Simulation summary

According to SevenNet-l3i5+D3(BJ) (machine-learned potential), C7Si4Ti3 (space group R3m) has a V/N of 11.3 Å^3/atom. According to DFT-PBEsol, CaFeOTe (space group Cmcm) has a magnetization M of 0.00 μB per atom. According to hybrid DFT (HSE06), strontium manganese arsenide (SrMnAs) (space group P4/nmm) (at 4.5 GPa) (remark: doubtful: it relaxed to a cell whose proportions differ from the given one's by over 8%) has a near-Fermi-level density of states (DOS, window half-width ≈ 0.2 eV) of 0.258 states/eV per atom, a spin polarization near E_F of -94.95 %, a Hill-averaged shear modulus G_H of 41.32 GPa, a Young's modulus (Voigt–Reuss–Hill average) of 101.3 GPa, a second-order elastic constant C11 of 127.4 GPa and a second-order elastic constant C12 of 43.26 GPa. According to DFT (r2SCAN), ZrNbGa (space group I4/mmm) has a V/N of 18.9 Å^3/atom. At the DFT (LDA) level, intermetallic FePt4AgGa2 (space group P4/mmm) (remark: not the ground state; doubtful: it includes the strain energy of another functional's geometry) shows a formation energy per atom of -0.34 eV per atom. According to DFT-PBEsol, intermetallic Ta4VCr5 (space group P4/mmm) has a second-order elastic constant C33 of 387.3 GPa, a second-order elastic constant C44 of 35.51 GPa, a Hill-averaged Poisson ratio of 0.384, a polycrystalline P-wave velocity of 5.045 km/s, a transverse sound velocity v_t of the polycrystalline aggregate of 2.191 km/s and a Debye temperature (elastic) of 306.4 K. According to r2SCAN-L, niobium vanadium carbide (Nb2VC) (space group P63/mmc) has a magnetization M of 0.44 μB per atom. At the DFT (r2SCAN) level, HfScRu (space group Pmmm) (+1.5% uniaxial strain along [010]) shows a near-Fermi-level density of states (DOS, window half-width ≈ 0.4 eV) of 0.758 states/eV per atom, an E(ε) − E(0) of 1.743 meV atom⁻¹ and a uniaxial stress (tension positive) of 2.133 GPa. According to DFT-PBEsol, intermetallic Mn7Al2 (space group P-3m1) (remark: doubtful) has a near-Fermi-level density of states (DOS, window half-width ≈ 0.2 eV) of 1.013 states/eV per atom, a spin polarization near E_F of 79.29 % and a maximum site-projected spin moment of 2.235 μB. According to DFT (LDA), copper zinc oxide (Cu2ZnO3) (space group P-3m1) (remark: doubtful: it includes the strain energy of another functional's geometry) has a formation energy per atom of -0.90 eV per atom. At the PET-MAD-S 1.6 (machine-learned potential) level, titanium tin platinum phosphide (TiSnPt10P2) (space group I4/mmm) shows a V/N of 15.5 Å^3/atom. According to DFT-PBEsol, intermetallic La2Ni3Pd4 (space group Fmmm) has a lowest ω_opt(Γ) (< 0 if imaginary) of 32.43 cm⁻¹. According to GW (G0W0 from PBE), intermetallic TiCoBi (space group F-43m) has a calculated smallest direct gap of 1.914 eV. At the r2SCAN+D3(BJ) level, AlSbSe (space group P21/m) (on the lattice of AlAsSe) shows a bulk modulus K of 34 GPa. According to DFT (LDA), beryllium cadmium selenide (BeCd6Se7) (space group R3) has an electron effective mass of 0.06 m_0. At the hybrid DFT (HSE06) level, intermetallic CoTi3Cu4 (space group P4mm) (on the lattice of CoNi3Cu4) shows a calculated band gap of 0.00 eV. At the MACE-MPA-0 (machine-learned potential) level, LiCu2SbSe4 (space group I-42m) shows a V/N of 24.3 Å^3/atom. According to BLYP, TaZn (space group P4/nmm) has a near-Fermi-level density of states (DOS, window half-width ≈ 0.2 eV) of 0.898 states/eV per atom and an average Fermi velocity of 4.113 10⁵ m/s. According to N12-SX, Mg3TiRh4 (space group P4/mmm) has a near-Fermi-level density of states (DOS, window half-width ≈ 0.2 eV) of 0.271 states/eV per atom. At the DFT (r2SCAN) level, Al5As4InP2 (space group P3m1) shows a calculated smallest direct gap of 1.660 eV. At the DFT (r2SCAN) level, Cu2ZnSiS2Te2 (space group C2) shows an energy at which optical absorption first reaches 10 per micrometre of 2.162 eV, a reflectance R at λ = 589 nm of 30.82 %, a refractive index at 589 nm of 3.441, an extinction coefficient at 589 nm of 0.419, a refractive index at 193 nm of 2.040 and an extinction coefficient at 193 nm of 2.097. At the hybrid DFT (HSE06) level, gold indium sulfide (AuInS2) (space group P42/m) (+1% biaxial strain in the (001) plane) shows a cell parameter a of 6.446 Å, a c-axis length of 6.769 Å, a density of 4.439 g/cc, an average nearest-neighbor distance of 2.351 Å, a smallest first-neighbour distance of sulfur of 2.299 Å and a longest S bond length in the first coordination shell of 2.505 Å. According to DFT (LDA), lithium magnesium copper fluoride (Li2MgCuF6) (space group P4/mmm) has a magnetization M of 0.07 μB per atom. In the lab, SrRuO3 (Pnma) at ambient pressure shows a band gap of 0 eV (a metal, no gap). At the WC level, monostrontium ruthenate (space group P63mc) (at 5 GPa) shows a calculated band gap of 0.00 eV.